Simulation summary

DFT (PBEsol) run on ordered In0.25Al0.75Sb in No. 215, under 2 GPa finished: average volume per atom = 29.5 A^3/atom
PET-OMAD-S (machine-learned potential) run on In4P2AsSb in No. 156, biaxially strained by -2% in the (0001) plane finished: average volume per atom = 27.5 A^3/atom
OFR2 run on body-centered cubic lithium metal finished: average volume per atom = 19.8 A^3/atom; vs experimental value: volume = 21.05 Å³/atom (20 K, diffraction)
hybrid DFT (HSE06) run on MgY2GeO6 in No. 148 finished: average volume per atom = 10.9 A^3/atom